compound  symmetry  experimental value  theory  remark  result
8H hexagonal perovskite Ba2CrTaO6  -  -  DFT (r2SCAN)  without scattering by spins  a-axis lattice thermal conductivity at room temperature (r2SCAN, phonon BTE) 5.92 W/(m K); lattice thermal conductivity along the b axis at room temperature (BTE, r2SCAN) 5.92 W/(m K); c-axis lattice thermal conductivity at room temperature from the Boltzmann transport equation with r2SCAN 5.54 W/(m K); κL (avg., isotopically pure, 300 K, r2SCAN-BTE) 5.87 W/(m K); maximum directional lattice thermal conductivity at room temperature from the Boltzmann transport equation with r2SCAN 5.92 W/(m K)
rubidium lead oxide Rb2PbO3  No. 62  -  DFT (r2SCAN)  -  a-axis lattice thermal conductivity at room temperature (r2SCAN, phonon BTE) 1.65 W/(m K); lattice thermal conductivity along the b axis at room temperature (BTE, r2SCAN) 1.00 W/(m K); c-axis lattice thermal conductivity at room temperature from the Boltzmann transport equation with r2SCAN 0.82 W/(m K); κ-weighted median phonon MFP (r2SCAN, BTE, 300 K) 4.9 nm; κL (avg., isotopically pure, 300 K, r2SCAN-BTE) 1.16 W/(m K); four-phonon (4ph) share of scattering among the phonons responsible for heat transport at room temperature from the Peierls–Boltzmann equation in r2SCAN 14.8 %
scandium iridium oxide Sc6IrO12  No. 148  -  DFT (r2SCAN)  without scattering by spins  a-axis lattice thermal conductivity at room temperature (r2SCAN, phonon BTE) 5.92 W/(m K); lattice thermal conductivity along the b axis at room temperature (BTE, r2SCAN) 5.92 W/(m K); c-axis lattice thermal conductivity at room temperature from the Boltzmann transport equation with r2SCAN 7.72 W/(m K); κL (avg., isotopically pure, 300 K, r2SCAN-BTE) 6.52 W/(m K); maximum directional lattice thermal conductivity at room temperature from the Boltzmann transport equation with r2SCAN 7.72 W/(m K)
BaMo2O4(PO4)2  P21/c  -  DFT (r2SCAN)  -  a-axis lattice thermal conductivity at room temperature (r2SCAN, phonon BTE) 3.17 W/(m K); lattice thermal conductivity along the b axis at room temperature (BTE, r2SCAN) 1.83 W/(m K); c-axis lattice thermal conductivity at room temperature from the Boltzmann transport equation with r2SCAN 1.80 W/(m K); κ-weighted median phonon MFP (r2SCAN, BTE, 300 K) 13.9 nm; κL (avg., isotopically pure, 300 K, r2SCAN-BTE) 2.25 W/(m K); four-phonon (4ph) share of scattering among the phonons responsible for heat transport at room temperature from the Peierls–Boltzmann equation in r2SCAN 11.3 %
thorium telluride ThTe3  No. 11  -  r²SCAN+rVV10  -  a-axis lattice thermal conductivity at room temperature (r2SCAN, phonon BTE) 2.20 W/(m K); lattice thermal conductivity along the b axis at room temperature (BTE, r2SCAN) 2.83 W/(m K); c-axis lattice thermal conductivity at room temperature from the Boltzmann transport equation with r2SCAN 0.55 W/(m K); κ-weighted median phonon MFP (r2SCAN, BTE, 300 K) 27.6 nm; κL (avg., isotopically pure, 300 K, r2SCAN-BTE) 1.87 W/(m K); four-phonon (4ph) share of scattering among the phonons responsible for heat transport at room temperature from the Peierls–Boltzmann equation in r2SCAN 18.3 %
chalcopyrite ZnSiAs2  I-42d  thermal conductivity 14 W/(m K) (300 K), thermal conductivity 14 W/(m K) (298 K)  DFT (r2SCAN)  -  a-axis lattice thermal conductivity at room temperature (r2SCAN, phonon BTE) 22.57 W/(m K); lattice thermal conductivity along the b axis at room temperature (BTE, r2SCAN) 22.57 W/(m K); c-axis lattice thermal conductivity at room temperature from the Boltzmann transport equation with r2SCAN 20.92 W/(m K); κ-weighted median phonon MFP (r2SCAN, BTE, 300 K) 253.4 nm; κL (avg., isotopically pure, 300 K, r2SCAN-BTE) 22.89 W/(m K); four-phonon (4ph) share of scattering among the phonons responsible for heat transport at room temperature from the Peierls–Boltzmann equation in r2SCAN 9.5 %
magnesium beryllium selenide MgBe2Se3  No. 9  -  DFT (r2SCAN)  -  a-axis lattice thermal conductivity at room temperature (r2SCAN, phonon BTE) 20.05 W/(m K); lattice thermal conductivity along the b axis at room temperature (BTE, r2SCAN) 19.01 W/(m K); c-axis lattice thermal conductivity at room temperature from the Boltzmann transport equation with r2SCAN 19.36 W/(m K); κ-weighted median phonon MFP (r2SCAN, BTE, 300 K) 153.5 nm; κL (avg., isotopically pure, 300 K, r2SCAN-BTE) 21.58 W/(m K); four-phonon (4ph) share of scattering among the phonons responsible for heat transport at room temperature from the Peierls–Boltzmann equation in r2SCAN 6.2 %
Bi2Te2Se  R-3m  thermal conductivity 1.35 W/(m K) (in the basal plane, 300 K, less the electrons' part, lattice part), thermal conductivity 1.56 W/(m K) (total, zero Seebeck coefficient)  r²SCAN+rVV10  -  a-axis lattice thermal conductivity at room temperature (r2SCAN, phonon BTE) 2.45 W/(m K); lattice thermal conductivity along the b axis at room temperature (BTE, r2SCAN) 2.45 W/(m K); c-axis lattice thermal conductivity at room temperature from the Boltzmann transport equation with r2SCAN 0.72 W/(m K); κ-weighted median phonon MFP (r2SCAN, BTE, 300 K) 40.1 nm; κL (avg., isotopically pure, 300 K, r2SCAN-BTE) 1.88 W/(m K); four-phonon (4ph) share of scattering among the phonons responsible for heat transport at room temperature from the Peierls–Boltzmann equation in r2SCAN 8.0 %
chalcopyrite CdGeP2  -  thermal conductivity 11 W/(m K) (chalcopyrite, 300 K), thermal conductivity 11 W/(m K) (300 K)  r²SCAN+rVV10  -  a-axis lattice thermal conductivity at room temperature (r2SCAN, phonon BTE) 14.25 W/(m K); lattice thermal conductivity along the b axis at room temperature (BTE, r2SCAN) 14.25 W/(m K); c-axis lattice thermal conductivity at room temperature from the Boltzmann transport equation with r2SCAN 13.67 W/(m K); κ-weighted median phonon MFP (r2SCAN, BTE, 300 K) 322.2 nm; κL (avg., isotopically pure, 300 K, r2SCAN-BTE) 14.58 W/(m K); four-phonon (4ph) share of scattering among the phonons responsible for heat transport at room temperature from the Peierls–Boltzmann equation in r2SCAN 12.7 %
copper zinc gallium telluride CuZn2GaTe4  No. 121  -  DFT (r2SCAN)  -  a-axis lattice thermal conductivity at room temperature (r2SCAN, phonon BTE) 12.24 W/(m K); lattice thermal conductivity along the b axis at room temperature (BTE, r2SCAN) 12.24 W/(m K); c-axis lattice thermal conductivity at room temperature from the Boltzmann transport equation with r2SCAN 12.05 W/(m K); κ-weighted median phonon MFP (r2SCAN, BTE, 300 K) 182.4 nm; κL (avg., isotopically pure, 300 K, r2SCAN-BTE) 12.48 W/(m K); four-phonon (4ph) share of scattering among the phonons responsible for heat transport at room temperature from the Peierls–Boltzmann equation in r2SCAN 15.4 %
ordered Mg0.2Cd0.8S  No. 82  -  r²SCAN+rVV10  -  a-axis lattice thermal conductivity at room temperature (r2SCAN, phonon BTE) 7.32 W/(m K); lattice thermal conductivity along the b axis at room temperature (BTE, r2SCAN) 7.32 W/(m K); c-axis lattice thermal conductivity at room temperature from the Boltzmann transport equation with r2SCAN 5.81 W/(m K); κ-weighted median phonon MFP (r2SCAN, BTE, 300 K) 188.5 nm; κL (avg., isotopically pure, 300 K, r2SCAN-BTE) 6.95 W/(m K); four-phonon (4ph) share of scattering among the phonons responsible for heat transport at room temperature from the Peierls–Boltzmann equation in r2SCAN 21.7 %
cadmium indium tin arsenide CdIn2SnAs4  No. 121  -  r²SCAN+rVV10  without scattering by electrons  a-axis lattice thermal conductivity at room temperature (r2SCAN, phonon BTE) 12.60 W/(m K); lattice thermal conductivity along the b axis at room temperature (BTE, r2SCAN) 12.60 W/(m K); c-axis lattice thermal conductivity at room temperature from the Boltzmann transport equation with r2SCAN 12.10 W/(m K); κL (avg., isotopically pure, 300 K, r2SCAN-BTE) 12.56 W/(m K); maximum directional lattice thermal conductivity at room temperature from the Boltzmann transport equation with r2SCAN 12.60 W/(m K)
ordered Mg0.5Zn0.5Te  No. 115  -  r²SCAN+rVV10  -  a-axis lattice thermal conductivity at room temperature (r2SCAN, phonon BTE) 12.43 W/(m K); lattice thermal conductivity along the b axis at room temperature (BTE, r2SCAN) 12.43 W/(m K); c-axis lattice thermal conductivity at room temperature from the Boltzmann transport equation with r2SCAN 10.71 W/(m K); κ-weighted median phonon MFP (r2SCAN, BTE, 300 K) 221.7 nm; κL (avg., isotopically pure, 300 K, r2SCAN-BTE) 12.30 W/(m K); four-phonon (4ph) share of scattering among the phonons responsible for heat transport at room temperature from the Peierls–Boltzmann equation in r2SCAN 21.0 %
rhombohedral LiNbO3  No. 161  thermal conductivity 4.5 W/(m K) (single crystal, in the basal plane, 300 K), thermal conductivity 4.4 W/(m K) (single crystal, along c, 300 K)  DFT (r2SCAN)  -  a-axis lattice thermal conductivity at room temperature (r2SCAN, phonon BTE) 4.08 W/(m K); lattice thermal conductivity along the b axis at room temperature (BTE, r2SCAN) 4.08 W/(m K); c-axis lattice thermal conductivity at room temperature from the Boltzmann transport equation with r2SCAN 5.53 W/(m K); κ-weighted median phonon MFP (r2SCAN, BTE, 300 K) 13.9 nm; κL (avg., isotopically pure, 300 K, r2SCAN-BTE) 4.57 W/(m K); four-phonon (4ph) share of scattering among the phonons responsible for heat transport at room temperature from the Peierls–Boltzmann equation in r2SCAN 7.5 %
gallium tin selenide Ga4SnSe7  No. 7  -  r²SCAN+rVV10  -  a-axis lattice thermal conductivity at room temperature (r2SCAN, phonon BTE) 0.89 W/(m K); lattice thermal conductivity along the b axis at room temperature (BTE, r2SCAN) 0.47 W/(m K); c-axis lattice thermal conductivity at room temperature from the Boltzmann transport equation with r2SCAN 0.68 W/(m K); κ-weighted median phonon MFP (r2SCAN, BTE, 300 K) 27.3 nm; κL (avg., isotopically pure, 300 K, r2SCAN-BTE) 0.67 W/(m K); four-phonon (4ph) share of scattering among the phonons responsible for heat transport at room temperature from the Peierls–Boltzmann equation in r2SCAN 20.4 %
lithium platinum oxide Li2PtO2  No. 71  -  r²SCAN+rVV10  -  a-axis lattice thermal conductivity at room temperature (r2SCAN, phonon BTE) 28.37 W/(m K); lattice thermal conductivity along the b axis at room temperature (BTE, r2SCAN) 8.32 W/(m K); c-axis lattice thermal conductivity at room temperature from the Boltzmann transport equation with r2SCAN 9.66 W/(m K); κ-weighted median phonon MFP (r2SCAN, BTE, 300 K) 30.7 nm; κL (avg., isotopically pure, 300 K, r2SCAN-BTE) 15.59 W/(m K); four-phonon (4ph) share of scattering among the phonons responsible for heat transport at room temperature from the Peierls–Boltzmann equation in r2SCAN 12.5 %